Computed values

C4Th3Y (space group Pm-3m) | r2SCAN | volume: 18.4 Å³ per atom
PdPt2Sn3Zr3 (space group P3m1) | r²SCAN+rVV10 | volume: 21.4 Å³ per atom
Ca2Cu (space group I4/mmm) | r2SCAN | volume: 28.4 Å³ per atom
BiPt2Sb (space group P-6m2) | r2SCAN | volume: 22.0 Å³ per atom
Ac4Pt3 (space group I-43d) | r2SCAN | volume: 30.6 Å³ per atom
Na2Li16Sb (space group P-3m1) | r2SCAN | volume: 21.9 Å³ per atom
Br4InK (space group Pnna) | r²SCAN+rVV10 | volume: 34.5 Å³ per atom [measured: volume 35.49 Å³/atom (diffraction)]
HfS2SeSr (space group Pnma) | r²SCAN+rVV10 | volume: 23.6 Å³ per atom
F5NaSn2 (space group P-1) | r²SCAN+rVV10 | volume: 15.6 Å³ per atom [measured: F5NaSn2 (P42/nbc): volume 17.40 Å³/atom (diffraction)]
cryolite-type F6Na3Sc | r2SCAN | volume: 12.9 Å³ per atom [measured: volume 13.20 Å³/atom (diffraction)]
Cd2LaPt2 (space group I4/mmm) | r2SCAN | volume: 22.0 Å³ per atom
ordered In0.5Ga0.5 (space group P4/mmm), spin-restricted | r2SCAN | volume: 22.1 Å³ per atom